Calculated properties

Compound, Symmetry, System, Functional, Remark, Result, experiment
rock-salt ScS, Fm-3m, -, GGA-PBE, -, "near-Fermi-level density of states (DOS, window half-width ≈ 0.2 eV) 0.544 states/eV per atom; average band velocity magnitude at EF 7.106 10⁵ m/s; Hill shear modulus 52.85 GPa; E_VRH 134.9 GPa; elastic modulus C11 237.9 GPa; elastic modulus C12 31.49 GPa", -
rock-salt PbSe, Fm-3m, -, RPBE, -, theoretical lowest direct bandgap 0.624 eV, "smallest direct gap = 0.29 eV (rocksalt, 300 K)"
rhombohedral Sb, -, -, GGA-PBE, -, Hill shear modulus 23.81 GPa; E_VRH 58.03 GPa; elastic modulus C11 89.22 GPa; elastic modulus C12 23.23 GPa; elastic modulus C13 19.83 GPa; elastic modulus C33 35.78 GPa, "shear modulus = 20 GPa (trigonal), Young's modulus = 80 GPa (293 K), C11 = 99.4 GPa (295 K, quoted from Pace et al.), C12 = 31.4 GPa (trigonal, single crystal, 298 K), C13 = 27.6 GPa (α-As type), C33 = 42.7 GPa (trigonal, single crystal, 298 K, adiabatic)"
Fe2S3, R-3c, +1.6% (0001) biaxial strain, GGA-PBE, -, a-axis lattice constant 5.929 Å; unit-cell parameter c 13.81 Å; ρ 4.926 g/cm³; mean nearest-neighbour distance 2.266 Å; shortest Fe–neighbor distance in the first coordination shell 2.266 Å; largest Fe–ligand distance in the first coordination shell 2.275 Å, unstrained Fe2S3 (phase not stated): density = 4.3 g/cm³ (given as specific gravity)
AlAs3Ga3P, R3m, "(0001) biaxial strain, ε∥ = +2%, ε⊥ = 0", GGA-PBEsol, -, me* 0.05 m0, -
MoW, Cmme, -, LDA, -, "near-Fermi-level density of states (DOS, window half-width ≈ 0.2 eV) 0.562 states/eV per atom; average band velocity magnitude at EF 7.375 10⁵ m/s", -
C2Cs2Pd, P-3m1, -, GGA-PBEsol, -, V/N 28.4 A^3/atom, volume = 29.02 Å³/atom (diffraction)
Bi3Sb5, R3m, -, GGA-PBE, without LO-TO splitting, top zone-centre optical mode 141 cm-1, -
diamond cubic Si, Fd-3m, -, rSCAN, -, bulk elastic modulus 97 GPa, bulk modulus = 97.8 GPa
MoO8TaV, Cm, -3% (100) biaxial strain, GGA-PBEsol, -, theoretical energy gap 0.98 eV, -
Ag2Br2ClIIn2, P4mm, -, r²SCAN, -, me* 0.43 m0, -
Sn2PbSi, R3m, -, GGA-PBEsol, -, V/N 32.6 A^3/atom, -